DFT results

CoSn4 (space group P4/nbm), -0.5% biaxial strain in the (001) plane by PET-MAD-S 1.6 (machine-learned potential) -> volume 22.5 Å³ per atom
Sn5SSe3Te (space group I4mm), +1% uniaxial strain along [001] by DFT-PBEsol -> volume 27.2 Å³ per atom
trigonal Ag4Au5Sb (space group P3m1, No. 156), at p = 4 GPa by SOGGA -> volume 18.9 Å³ per atom
orthorhombic BiCuO2 (space group Pma2, No. 28) by rev-vdW-DF2 -> volume 16.7 Å³ per atom
rhombohedral strontium hexafluoroplumbate (SrPbF6) (space group R-3, No. 148) by DFT-r2SCAN -> volume 13.5 Å³ per atom [experiment: SrPbF6 (P42/mmc): volume = 15.20 Å³/atom (diffraction)]
tetragonal Ga2CuIr2CrZr2 (space group P-4m2, No. 115) by MACE-MPA-0 (machine-learned potential) -> volume 15.9 Å³ per atom
C26H8Br2F14N2O4 (space group P-1) by r2SCAN+D3(BJ) -> volume 11.3 Å³ per atom [experiment: volume = 11.57 Å³/atom (100 K, diffraction)]
cubic silver (Ag) (space group Im-3m, No. 229) by SCAN -> volume 17.3 Å³ per atom [experiment: Ag (Fm-3m): volume = 17.06 Å³/atom (diffraction)]
TiMo4 (space group C2/m), +2% biaxial strain in the (010) plane by DFT-PBEsol -> volume 15.6 Å³ per atom
orthorhombic CoTiSi (space group Pnma, No. 62) by CHGNet 0.3.0 (machine-learned potential) -> volume 13.1 Å³ per atom
HfNb6C2N5 (space group Imm2), at 16 GPa by PET-MAD-S 1.6 (machine-learned potential) -> volume 10.5 Å³ per atom
trigonal NbTaZn4O9 (space group P3c1, No. 158) by DFT-PBEsol -> volume 10.9 Å³ per atom
orthorhombic PbCu2BeSe4 (space group Aem2, No. 39) by MACE-MPA-0 (machine-learned potential) -> volume 22.9 Å³ per atom
tetragonal Ga2CuFe (space group P4/mmm, No. 123) by BEEF-vdW -> volume 13.3 Å³ per atom
tetragonal WMo2Ge2 (space group P4/mbm, No. 127) by DFT-r2SCAN -> volume 15.2 Å³ per atom
hexagonal ZnAu5 (space group P-62m, No. 189) by PET-OMat-S (machine-learned potential) -> volume 17.5 Å³ per atom
monoclinic W2NbS6 (space group Cm, No. 8) by r2SCAN+D3(BJ) -> volume 18.3 Å³ per atom
Sc2AlGaN4 (space group Pm), at 10 GPa by DFT-r2SCAN -> volume 11.5 Å³ per atom
trigonal Co3Fe2Ge (space group P-3m1, No. 164) by DFT (LDA) -> volume 10.7 Å³ per atom
C40 chromium disilicide, +1.5% (0001) biaxial strain by WC -> volume 12.0 Å³ per atom [experiment: unstrained CrSi2 (P6422): volume = 12.02 Å³/atom (diffraction)]
trigonal FeAcLiH6 (space group P3m1, No. 156), -1.5% strain applied along the [0001] axis by SevenNet-0 (machine-learned potential) -> volume 10.1 Å³ per atom
trigonal lithium hexafluoromolybdate(IV) (Li2MoF6) (space group P312, No. 149), -0.5% (0001) biaxial strain by DFT-r2SCAN -> volume 10.9 Å³ per atom [experiment: unstrained Li2MoF6 (P42/mnm): volume = 11.21 Å³/atom (diffraction)]
tetragonal GaSrBa2O (space group P4/mmm, No. 123) by MACE-MPA-0 (machine-learned potential) -> volume 31.1 Å³ per atom
tetragonal Cu4Si (space group I4/m, No. 87), +0.5% strain applied along the [110] axis by PET-OMat-S (machine-learned potential) -> volume 11.9 Å³ per atom